Computed values

Calculations on Fe2Mn (Cmcm, no. 63) ((100) plane strained biaxially by -1.2%) with r2SCAN yield a density of states within about 0.2 eV of the Fermi level of 1.082 states/eV per atom, an energy relative to the unstrained cell of 5.495 meV/atom and a mean in-plane stress, positive in tension of -7.828 GPa.
Calculations on AgHgPTe4 (Pc, no. 7) with r2SCAN yield a mean electron effective mass of 0.11 m_e.
With PBEsol, we obtain for AuInTe2 (I-42d) a volume of 33 Å³/atom.
With optB88-vdW, we obtain for AuPd7 (Fm-3m, no. 225) a density of states within about 0.2 eV of the Fermi level of 1.802 states/eV per atom.
Calculations on Br2Cl3INa2S (Fmm2, no. 42) with r2SCAN (remark: doubtful) yield a hole mass (harmonic mean over directions) of 1.056 m_e.
Calculations on Pb2SnSSe2 (Imm2) with mBEEF yield a formation energy of -0.5 eV/atom.
Calculations on zinc blende ZnO (ε_[001] = -1.2%, uniaxial) with PET-OMAD-S (machine-learned potential) (remark: without LO-TO splitting) yield a highest zone-center phonon frequency of 385 cm-1. Experimentally, unstrained ZnO (P63mc) has a highest zone-centre phonon of 551.7 cm⁻¹ (single crystal, 10 K, inelastic neutron scattering).
With PET-OMat-S (machine-learned potential), we obtain for CaFe2Si2 (I4/mmm, no. 139) (under uniaxial strain of +2% in the [100] direction, other dimensions fixed) an energy relative to the unstrained cell of 3.368 meV/atom and a uniaxial stress, positive in tension of 3.521 GPa.
With r2SCAN, we obtain for Ba2GeSe4 (Ama2, no. 40) ((001) plane strained biaxially by -0.8%) an energy relative to the unstrained cell of 0.550 meV/atom and a mean in-plane stress, positive in tension of -0.338 GPa.
Calculations on AgPd2V (P4/mmm, no. 123) with PBEsol yield a lowest optical phonon at the zone centre (negative if imaginary) of 99.50 cm⁻¹.
Calculations on AgF5GaRb (Pmmm, no. 47) with r2SCAN (remark: doubtful) yield a hole mass (harmonic mean over directions) of 6.906 m_e.
Calculations on AgGeP (R3m) (on the lattice of AgSiP) with r2SCAN (remark: without LO-TO splitting) yield a highest zone-center phonon frequency of 461 cm-1.
With PBEsol, we obtain for B2 IrSc a bulk modulus of 184 GPa.
Calculations on O4SiSn (P222_1, no. 17) with r2SCAN+rVV10 yield a formation energy of -2.2 eV/atom.
Calculations on CdHgSe2 (R3m, no. 160) with PET-OMAD-S (machine-learned potential) yield a volume of 28 Å³/atom.
With TM, we obtain for CCuS2V2 (P3m1, no. 156) (remark: doubtful: the cell isn't fully relaxed) a density of states within about 0.2 eV of the Fermi level of 0.446 states/eV per atom.
Calculations on HfV5 (Cmmm, no. 65) with PET-OMat-S (machine-learned potential) yield a shear modulus (Hill average) of 24.77 GPa, a Young's modulus (Hill average) of 70.21 GPa, a Poisson's ratio (Hill average) of 0.417, a longitudinal speed of sound in a polycrystal of 4.665 km/s, a transverse speed of sound in a polycrystal of 1.756 km/s and an elastic Debye temperature of 241.0 K.
Calculations on AgAu4Sn (F-43m, no. 216) with HSE06 (remark: without LO-TO splitting) yield a highest zone-center phonon frequency of 214 cm-1.
Calculations on Al2InGaAsSb3 (Amm2) with vdW-DF2 yield a bulk modulus of 36 GPa.
With HSE06, we obtain for KTaO3 (R-3) a computed band gap of 6.2 eV. Measurements on KTaO3 (Pm-3m) find a band gap of 3.5 eV (n-type).
With r2SCAN, we obtain for BaMg3Se4 (Pm-3m) a density of 4.234 g/cm³, a mean distance to the nearest neighbour of 2.955 Å, a lattice constant a of 5.909 Å, a mean distance from Mg to its 6 nearest neighbours of 2.955 Å and a mean distance from Ba to its 6 nearest neighbours of 2.955 Å.
Calculations on anatase titanium dioxide (I4_1/amd, no. 141) ((100) plane strained biaxially by -1%) with r2SCAN yield an energy relative to the unstrained cell of 2.549 meV/atom and a mean in-plane stress, positive in tension of -3.403 GPa.
With HSE06, we obtain for MoO6TiV2 (R3, no. 146) ((11-20) plane strained biaxially by +2.4%) (remark: doubtful) a net magnetic moment of 0.2 μB/atom.
With PBEsol, we obtain for Cu2GeO2 (C2/c) a shear modulus (Hill average) of 29.42 GPa, a Young's modulus (Hill average) of 77.79 GPa, a Poisson's ratio (Hill average) of 0.322, a longitudinal speed of sound in a polycrystal of 4.245 km/s and a transverse speed of sound in a polycrystal of 2.174 km/s.
With r2SCAN+D4, we obtain for Al2Mg2S3Te2 (P-3m1, no. 164) (at a pressure of 1.5 GPa) a volume of 23 Å³/atom.
Calculations on Sc2MnAuC (P4/mmm) (at 4 GPa) with PET-OMat-S (machine-learned potential) (remark: not the ground state) yield a lowest optical phonon at the zone centre (negative if imaginary) of 92.72 cm⁻¹.
With PBEsol, we obtain for Mo3Pt2Rh (P4/mmm, no. 123) (lattice fixed to that of Ta3RhPt2) (remark: doubtful) a Drude plasma energy (along c) of 4.056 eV.
Calculations on zinc blende ZnSe (F-43m, no. 216) (under uniaxial strain of +2.25% in the [110] direction, other dimensions fixed) with PBEsol (remark: without LO-TO splitting) yield a highest zone-center phonon frequency of 204 cm-1. In experiments on unstrained ZnSe (zinc blende, F-43m), the highest zone-centre phonon is 205 cm⁻¹ (powder, 300 K, Raman scattering).
With BEEF-vdW, we obtain for Ge4MoV (C2/m, no. 12) a volume of 15 Å³/atom.
Calculations on GeSbSc (P4/nmm, no. 129) with PBEsol yield a lowest optical phonon at the zone centre (negative if imaginary) of 84.58 cm⁻¹, a resistivity from phonons at 300 K (in the basal plane) of 22.63 μΩ cm, a resistivity from phonons at 300 K (along c) of 73.81 μΩ cm, an electron-phonon coupling constant λ of 0.730 and an electrons' mean free path at 300 K of 4.169 nm.
With PBEsol, we obtain for HfRu3TaTi (P3m1, no. 156) (remark: without LO-TO splitting) a highest zone-center phonon frequency of 232 cm-1.
With r2SCAN+D3(BJ)+SOC, we obtain for W5Ag (Cmmm) a formation energy of 0.5 eV/atom.